First-principles data

We ran HISS on ScCoC2 (Amm2) and found that its calculated VBM–CBM gap is 0.00 eV.
As measured, PdSi (Pnma) has a band gap of 0 eV (B31, a metal, no gap). We ran HSE12 on orthorhombic PdSi and found that its calculated VBM–CBM gap is 0.00 eV.
We ran r2SCAN0 on monoclinic ordered Hf<sub>0.25</sub>Ti<sub>0.25</sub>Zr<sub>0.5</sub>S<sub>0.5</sub>Se<sub>1.5</sub> (Pm, No. 6) (1/1 SL) and found that its calculated VBM–CBM gap is 1.76 eV.
When tetragonal ZrNi<sub>2</sub>SiGe (I4mm, No. 107) (1/1 SL) is calculated with revTPSS, the calculated VBM–CBM gap is 0.00 eV.
When Cd₅ZnSeSTe₄ (P3m1, No. 156) (periodic 2/2 multilayer) is calculated with HSE06 hybrid DFT, the calculated VBM–CBM gap is 1.14 eV.
We ran GGA-PBEsol on Hf4Co2NiPd (Pmm2) (1 + 1 superlattice) and found that its calculated VBM–CBM gap is 0.00 eV.
Experimentally, TiSe2 (1T, normal state (1x1x1), P-3m1) has a band gap of 0.08 eV (300 K, ARPES). When cubic TiSe<sub>2</sub> (Fd-3m, No. 227) is calculated with GGA-PBEsol, the calculated VBM–CBM gap is 0.00 eV.
Measurements on WB2 (P63/mmc) find a band gap of 0 eV (metallic, no gap). We ran HSE06 hybrid DFT on AlB2-type WB<sub>2</sub> and found that its calculated VBM–CBM gap is 0.00 eV.
Experiment gives ZnTe0.5Se0.5 (alloy, F-43m) a band gap of 2.3 eV. We ran HSE06 hybrid DFT on tetragonal ordered ZnTe<sub>0.5</sub>Se<sub>0.5</sub> (I-42d, No. 122) and found that its calculated VBM–CBM gap is 2.14 eV.
We ran HSE06 hybrid DFT on a nanosheet of ordered Sn<sub>0.5</sub>Ge<sub>0.5</sub>Te (bilayer, one layer rotated by 180°, Sn over deeper-lying Te) and found that its calculated VBM–CBM gap is 0.00 eV.
When cubic FeIr<sub>3</sub> (Pm-3m, No. 221) is calculated with r2SCAN+SOC (remark: not the ground state; doubtful), the calculated VBM–CBM gap is 0.00 eV.
We ran WC on inverse Heusler Fe<sub>2</sub>CoGe and found that its calculated VBM–CBM gap is 0.00 eV.
When Ca3MgC (Pm-3m) is calculated with HSE06 hybrid DFT, the calculated VBM–CBM gap is 0.00 eV.
We ran DD-PBE0 on SrCaF4 (P4/mmm) (3 + 3 superlattice) and found that its calculated VBM–CBM gap is 12.19 eV.
When tetragonal ordered TiCoNiGa<sub>0.5</sub>Al<sub>0.5</sub> (P-4m2, No. 115) is calculated with PBEsol+DMFT, the calculated VBM–CBM gap is 0.00 eV.
When monoclinic ordered Hf<sub>0.5</sub>Zr<sub>0.5</sub>O<sub>2</sub> (P2<sub>1</sub>, No. 4) (4/4 SL) is calculated with HSE06 hybrid DFT, the calculated VBM–CBM gap is 5.26 eV.
We ran HSE06 hybrid DFT on monoclinic LaTaO<sub>4</sub> (P2/c, No. 13) and found that its calculated VBM–CBM gap is 5.53 eV.
We ran SCAN0 on trigonal Na<sub>2</sub>SrSe<sub>2</sub> (P-3m1, No. 164) and found that its calculated VBM–CBM gap is 4.30 eV.
We ran r2SCAN meta-GGA on CaO2 (I4/mmm) (remark: doubtful: two programs disagree under PBEsol) and found that its calculated VBM–CBM gap is 3.48 eV.
When rhombohedral Ti<sub>2</sub>Ru<sub>3</sub>Bi<sub>2</sub> (R3m, No. 160) is calculated with HSE06 hybrid DFT, the calculated VBM–CBM gap is 0.80 eV.
We ran LAK on HfSnPb (C2/m) (2 + 2 superlattice) and found that its calculated VBM–CBM gap is 0.00 eV.
When monoclinic BaSr<sub>2</sub>TeS<sub>2</sub> (Cc, No. 9) is calculated with HSE06 hybrid DFT, the calculated VBM–CBM gap is 2.74 eV.
We ran GGA-PBEsol on tetragonal ordered Cs<sub>0.5</sub>Na<sub>0.5</sub>ZnAs<sub>0.5</sub>P<sub>0.5</sub> (P4mm, No. 99) (1/1 SL) and found that its calculated VBM–CBM gap is 0.36 eV.
When tetragonal ordered Cd<sub>0.5</sub>Hg<sub>0.5</sub>Se (P-4m2, No. 115) (1/1 SL) is calculated with r2SCANh, the calculated VBM–CBM gap is 0.63 eV.
When Li4SiGeTe6 (Pmm2) (2 + 2 superlattice) is calculated with TM, the calculated VBM–CBM gap is 0.16 eV.
When cubic CdAlPd<sub>2</sub> (Fm-3m, No. 225) is calculated with HSE06 hybrid DFT, the calculated VBM–CBM gap is 0.00 eV.
In experiments on V3Pt (Pm-3n), the band gap is 0 eV (A15, a metal, no gap). We ran HSE12 on A15 V<sub>3</sub>Pt and found that its calculated VBM–CBM gap is 0.00 eV.
When orthorhombic PbSn<sub>2</sub>S<sub>2</sub>Te (Cmc2<sub>1</sub>, No. 36) is calculated with HSE06 hybrid DFT, the calculated VBM–CBM gap is 1.68 eV.
We ran rev-vdW-DF2 on trigonal NbSeS (P3m1, No. 156) (3/3 SL) and found that its calculated VBM–CBM gap is 0.00 eV.
When orthorhombic Nb<sub>2</sub>NiPt (Pmm2, No. 25) (1/1 SL) is calculated with GGA-PBEsol, the calculated VBM–CBM gap is 0.00 eV.
We ran GGA-PBEsol on MnFe2Si (Fm-3m) and found that its calculated VBM–CBM gap is 0.00 eV.
When tetragonal Sr<sub>2</sub>Pd<sub>4</sub>ZnGe<sub>3</sub> (P-4m2, No. 115) is calculated with PBEsol+SOC, the calculated VBM–CBM gap is 0.00 eV.